{"compound": "Cu2ZnSnS4", "space_group": "I-4", "system": "-2.25% uniaxial strain along [001], other dimensions held", "method": "DFT (PBEsol)", "strain energy [meV per atom]": 3.481, "uniaxial normal stress (compression negative) [GPa]": -2.419}
{"compound": "Ga6P4SbAs", "space_group": "#8", "method": "GFN1-xTB (tight binding)", "lowest q = 0 optical phonon frequency ν_opt (minus sign if imaginary) [cm^-1]": 55.49}
{"compound": "half-Heusler TaFeSb", "method": "LDA+SOC", "directional harmonic mean hole mass ⟨1/mh*⟩⁻¹ [m_e]": 1.005}
{"compound": "hexagonal BN", "system": "-2.25% equibiaxial strain in (0001)", "method": "GW (G₀W₀@PBE)", "calculated minimum direct band gap [eV]": 5.193, "experimental value": "BN (hexagonal (layered), P63/mmc): smallest direct gap = 6.42 eV (film, 300 K, photocurrent excitation spectroscopy)"}
{"compound": "CaV3Rh4O12", "space_group": "Im-3", "method": "r2SCAN meta-GGA", "largest atomic spin magnetic moment [μ_B]": 1.870}
{"compound": "HfZr", "space_group": "#187", "system": "-4.5% equibiaxial strain in (0001)", "method": "DFT (PBEsol)", "remark": "without LO-TO splitting", "highest-frequency Γ mode without LO–TO splitting [cm^-1]": 152}
{"compound": "Ba2LaNbO6", "space_group": "C2/m", "method": "SevenNet-0 (machine-learned potential)", "V/N [Å³/atom]": 16.7, "experimental value": "volume = 16.10 Å³/atom (diffraction)"}
{"compound": "W3MoO12", "space_group": "#8", "system": "+1.2% strain applied along the [100] axis", "method": "r2SCAN meta-GGA", "longest Mo bond length in the first coordination shell [Å]": 1.776, "avg. transverse strain εT [%]": -0.429}
{"compound": "Ru3Ge2", "space_group": "#187", "method": "DFT-LDA", "calculated Eg [eV]": 0.00}
{"compound": "Sr2HfRuO6", "space_group": "#87", "method": "WC", "V/N [Å³/atom]": 12.7}
{"compound": "Ti2HfC3", "space_group": "#139", "method": "DFT (PBEsol)", "in-plane ρλ product [10⁻¹⁶ Ω m²]": 33.24, "product of resistivity and electron mean free path along the c direction [10⁻¹⁶ Ω m²]": 30.05, "Poisson's ratio (Hill)": 0.210, "vL (polycrystal) [km s⁻¹]": 7.933, "aggregate shear-wave velocity VS [km s⁻¹]": 4.805, "Debye temperature from elastic constants [K]": 716.0}
{"compound": "K2WCl6", "space_group": "Fm-3m", "method": "DFT (PBE)", "Poisson's ratio (Hill)": 0.288, "vL (polycrystal) [km s⁻¹]": 2.569, "aggregate shear-wave velocity VS [km s⁻¹]": 1.401, "Debye temperature from elastic constants [K]": 153.6}
{"compound": "Ti3W3Al2C4", "space_group": "#164", "system": "-1.5% equibiaxial strain in (10-10)", "method": "DFT (PBE)", "electronic density of states near the Fermi level (within about 0.4 eV) [states/eV per atom]": 0.346, "strain energy [meV per atom]": 7.543, "mean in-plane normal stress in the tension-positive convention [GPa]": -6.739}
{"compound": "TiMo3S4Se4", "space_group": "#25", "method": "rev-vdW-DF2", "remark": "doubtful: the average over energy may be far from the value at the Fermi level itself, and can even change the other way", "electronic density of states near the Fermi level (within about 0.4 eV) [states/eV per atom]": 0.360}
{"compound": "Nb2CS2", "system": "sheet", "method": "DFT-LDA", "work function Φ [eV]": 5.73}
{"compound": "Hf4Ni7Ge6", "space_group": "#229", "system": "+1.5% equibiaxial strain in (001)", "method": "r2SCAN meta-GGA", "electronic density of states near the Fermi level (within about 0.4 eV) [states/eV per atom]": 0.718, "strain energy [meV per atom]": 4.515, "mean in-plane normal stress in the tension-positive convention [GPa]": 3.441}
{"compound": "KMn4SbO7", "space_group": "#36", "method": "r2SCAN meta-GGA", "magnetic moment [μB per atom]": 0.00}
{"compound": "CaLa2TiO6", "space_group": "#14", "method": "DFT-LDA", "V/N [Å³/atom]": 13.1}
{"compound": "Ag", "method": "DFT-LDA", "V/N [Å³/atom]": 16.0, "experimental value": "volume = 16.87 Å³/atom (diffraction)"}
{"compound": "SrBiO3", "space_group": "#14", "system": "+4.5% equibiaxial strain in (001)", "method": "HSE06@PBE", "calculated Eg [eV]": 0.96}
{"compound": "Mg3Pb5S7Se", "space_group": "#160", "system": "+1.6% biaxial strain in (0001), no Poisson relaxation", "method": "r2SCAN meta-GGA", "strain energy [meV per atom]": 4.774, "mean in-plane normal stress in the tension-positive convention [GPa]": 2.053}
{"compound": "Sn3N4", "space_group": "P31c", "method": "HSE06@PBE", "calculated Eg [eV]": 1.44, "experimental value": "Sn3N4 (Fd-3m): band gap = 1.6 eV (powder, soft X-ray absorption and emission spectroscopy)"}
{"compound": "In2SeS", "space_group": "#31", "system": "at 4 GPa", "method": "PET-OMat-S (machine-learned potential)", "V/N [Å³/atom]": 23.2}
{"compound": "Cd7ZnS8", "space_group": "#156", "system": "+1.6% biaxial strain in (11-20), no Poisson relaxation", "method": "HSE06@PBE", "calculated minimum direct band gap [eV]": 2.048}